According to MACE-MPA-0 (machine-learned potential), TaNbCr4 (F-43m, no. 216) (at the lattice parameters of HfNbCr4) has a lowest Γ-point phonon frequency excluding acoustic modes (imaginary reported as negative) of 116.2 cm⁻¹.
At the PBEsol level, InB3Sb2As2 (Amm2, no. 38) (biaxially strained by -3% in the (001) plane) shows a calculated energy gap of 0.0 eV.
When unstrained TiGe2 (Fddd) is measured, the volume is 15.97 Å³/atom (diffraction). At the optB86b-vdW level, C54 TiGe2 (biaxially strained by -1% in the (001) plane) shows an atomic volume of 16 Å³/atom.
According to SOGGA, In4P3Sb (Amm2, no. 38) (+1.5% (100) biaxial strain, out-of-plane dimension fixed) (remark: without LO-TO splitting) has a highest phonon wavenumber at q = 0 (without LO–TO splitting) of 296 cm⁻¹.
At the LDA level, CdSnO3 (R3c, no. 161) shows a reciprocal of the direction-averaged inverse hole effective mass of 2.299 mₑ.
According to r2SCAN, HfNbTa2Ge2 (Cmcm, no. 63) has an average DOS within approximately ±0.4 eV of the Fermi level of 0.405 states/eV per atom and a highest Gamma-point phonon wavenumber of the calculated cell of 267.7 cm⁻¹.
In experiments on MnSe2 (P-3m1), the saturation moment per atom is 1.3 μB (monolayer, film, approximate, MBE-grown on GaSe-seeded GaAs). At the rVV10 level, 1T-MnSe2 shows a magnetization M of 1.0 μ_B/atom.
At the LDA level, Y2O2Te (P-3m1, no. 164) shows a reciprocal of the direction-averaged inverse hole effective mass of 0.338 mₑ.